Formula  Symmetry  experimental value  Theory  Volume [Å3/atom]
monoclinic Na3YCl6  P21/c  volume 25.23 Å³/atom (293 K, diffraction)  r2SCAN+rVV10  24.3
RuAgZn  P4/nmm  -  r²SCAN  14.8